Computed values

Task: estimate the CHGNet 0.3.0 (machine-learned potential) result for the (100) surface of rutile MoO2 [P42/mnm] (4.6 Å film).
Answer: surface energy 0.88 J/m2

Task: estimate the r2SCAN result for a neutral Ge vacancy (V_Ge) (site 1 of 2) in ST12 Ge (24 atoms per supercell, pure elements as reference) (remark: doubtful: it includes the strain energy of another functional's geometry).
Answer: defect formation energy 2.54 eV

Task: estimate the r2SCAN result for orthorhombic LiAuTe [Fddd] (remark: doubtful).
Answer: lattice constant c 11.72 Å

Task: estimate the rev-vdW-DF2 result for rhombohedral Cu₃TaSeS₃ [R3m] (remark: doubtful: it includes the strain energy of another functional's geometry).
Answer: energy of formation -0.68 eV/atom

Task: estimate the PBE result for rhombohedral PbCdSSe [R3m].
Answer: mean electron mass 0.22 m_e

Q: What does PBE give for hexagonal TaSiC₂ [P6₃mc]?
A: The density of states within about 0.4 eV of the Fermi level is 0.341 states/eV per atom.

Q: What does SevenNet-l3i5+D3(BJ) (machine-learned potential) give for a Mn atom occupying a Fe lattice site (Mn_Fe) in full-Heusler TaFe₂Al (1 out of 16)?
A: The substitution energy is 0.31 eV.

Q: What does SevenNet-0+D3(BJ) (machine-learned potential) give for rhombohedral ZrSn₃S₈ [R3̄m]?
A: The bulk modulus is 38 GPa.

As measured, SnSSe (alloy, P-3m1) has a band gap of 1.59 eV (nanostructure, diffuse reflectance).
Q: What does PBE0@PBE give for SnSSe [P3m1]?
A: The calculated band gap is 1.90 eV.

In the lab, Bi2Te3 (R-3m) shows an electron affinity of 5.2 eV.
Task: estimate the r2SCAN+rVV10 result for an ultrathin sheet of rhombohedral Bi₂Te₃ [R3̄m] (2L).
Answer: electron affinity 4.41 eV

Q: What does LDA give for TaNb3V2C6 [C2/m]?
A: The density of states within about 0.4 eV of the Fermi level is 0.425 states/eV per atom.

Q: What does PBE give for the (0 1 0) face of orthorhombic ordered Hf₀.₅Zr₀.₅Si [Pmc2₁] (d_slab = 5.3 Å)?
A: The surface energy is 2.25 J/m2.